First-principles data

At the PBEsol+D3(BJ) level, Cu2ZnSnS4 (space group I-4) (-1.5% uniaxial strain along [001]) shows a V/N of 18.9 Å^3/atom. In experiments on unstrained Cu2ZnSnS4 (I-4), the volume is 20.02 Å³/atom (293 K, diffraction).
According to DFT-r2SCAN, NaAgAsCl6 (space group C2, monoclinic) has a lowest zone-center optical phonon frequency (negative if imaginary) of 45.87 1/cm.
At the r2SCAN0 level, ilmenite-type magnesium metagermanate shows a theoretical lowest direct bandgap of 7.306 eV. Measurements on MgGeO3 (Pbca) find an optical gap of 5.68 eV (polycrystal, 295 K, diffuse reflectance).
At the DFT-r2SCAN level, HfMo3N4 (space group Pm-3m, cubic) (remark: doubtful: two programs disagree under PBEsol) shows a ΔEf of -0.57 eV/atom.